DFT results

DD-r2SCANH run on K2Na2O4Sn [C2/m] finished: calculated E_g (direct) = 4.218 eV
rVV10 run on As2GeS4 [R-3m] finished: lowest q = 0 optical phonon frequency ν_opt (minus sign if imaginary) = -87.09 cm^-1
PBEsol run on CrFeNb2 [Fm-3m] finished: Poisson's ratio (Voigt–Reuss–Hill average) = 0.336, speed of sound (longitudinal, polycrystalline) = 6.300 km/s, speed of sound (shear waves, polycrystal) = 3.134 km/s, θ_D from the mean sound velocity = 434.5 K
PBEsol run on Au2RhSc [P4/mmm] finished: K_0 = 177 GPa
LAK run on NiW [P4/mmm] finished: calculated band-gap energy = 0.0 eV
r²SCAN run on As4Hg2SiSn [I-4], biaxial ε_∥ = -1%, (001) plane finished: out-of-plane strain ε_⊥ for the (001) orientation = 1.183 %
PBEsol run on Cs2Mg3SiAs4 [C222] finished: hole conductivity effective mass (directional harmonic mean) = 0.812 m_e, VRH shear modulus G = 17.73 GPa, polycrystalline Young's modulus (Hill) = 43.16 GPa, maximum phonon frequency at Γ (simulation cell) = 368.6 cm^-1, Poisson's ratio (Voigt–Reuss–Hill average) = 0.217, speed of sound (longitudinal, polycrystalline) = 3.498 km/s
PBEsol run on GeSiC2 [P-4m2], at 2 GPa (remark: without LO-TO splitting) finished: highest Γ-point phonon frequency = 787 cm^-1
r2SCAN+rVV10 run on Ge2PbSi [C2/m], lattice fixed to that of SnSiGe2 finished: calculated band-gap energy = 0.0 eV
TPSS run on Pb3Ga3Ge2SbO14 [P321] (remark: doubtful: it includes the strain energy of another functional's geometry) finished: formation energy per atom = -1.6 eV/atom
r²SCAN run on Ga3Ge2O14SbSr3 [P321], biaxial ε_∥ = -1.5%, (0001) plane finished: volume per atom = 13 Å^3/atom
LDA run on 1T-niobium(IV) selenide finished: volume per atom = 20 Å^3/atom; vs measured: NbSe2 (P-6m2): volume = 22.24 Å³/atom (diffraction)